Simulation summary

Sn$_2$MgO$_3$ (C2/m, No. 12) by HSE06+D3 => computed electronic band gap 2.36 eV
Ag2CdSiS2Se2 (C2), -1.6% uniaxial strain along [010] by B3LYP => computed electronic band gap 2.04 eV
TaNb3Fe8 (R3m), no spin by LDA (remark: doubtful: it includes the strain energy of another functional's geometry) => relative energy vs. the run started from ferromagnetic order -155.7 meV per Fe atom
CoNi2Al (P4/mmm), on the lattice of CoNi2Ga by PBEsol+SOC => net spin moment 0.44 μB/atom
Ti3Cu4 (I4/mmm), -2.4% biaxial strain in the (001) plane by r²SCAN => volume per atom 13.5 Å³/atom; vs lab value: unstrained Ti3Cu4 (I4/mmm): volume 13.86 Å³/atom (diffraction)
NiRu$_2$W (P4/mmm, No. 123) by HSE => E$_{form}$ -0.03 eV/atom
FeCrH (Pmma, No. 51), (100) biaxial strain, ε = -0.75% by rVV10 => computed electronic band gap 0.00 eV
CsCl-type InYb by TPSS (remark: doubtful) => DOS within ~0.2 eV of E$_F$ 0.445 states/eV per atom
GaAgMg$_2$Te$_3$Se (Cc, No. 9) by AM05 => directionally averaged hole effective mass (harmonic mean) 0.264 m_e
rock-salt CdS (Fm-3m) by SevenNet-l3i5 (machine-learned potential) => relative total energy (P3m1 phase taken as zero) 135.9 meV atom⁻¹
Zn$_2$SrK$_2$Se$_3$S (P1, No. 1) by SevenNet-0 (machine-learned potential) => volume per atom 28.8 Å³/atom
GaRuCl$_6$ (R$\bar{3}$, No. 148), (0001) biaxial strain, ε = +3% by GGA-PBEsol => DOS within ~0.2 eV of E$_F$ 0.539 states/eV per atom, spin polarization near E$_F$ -60.96 %, maximum local spin moment 0.631 μB, E$_{strained}$ − E$_{unstrained}$ 6.332 meV atom⁻¹, half-trace of the in-plane stress tensor (compression negative) 1.558 GPa